Simulation summary

strontium iron arsenide (#139) by r2SCAN → average volume per atom 20.0 A^3/atom [lab value: volume = 19.04 Å³/atom (diffraction)]
LaKO2 (#166) by HSE06 → calculated minimum direct band gap 5.23 eV
BPSe2S2 (#81), Be substituting for B (Be(B)) by a hydrogen-like model (on r2SCAN+rVV10's band mass) (remark: a hydrogen-like estimate) → defect acceptor level above the VBM (DD-RSH-CAM) 0.11 eV, DD-RSH-CAM depth of the defect's deepest level from the nearer band edge 0.11 eV
Mo7TaN12 (#8) by r2SCAN → net spin moment 0.00 μB per atom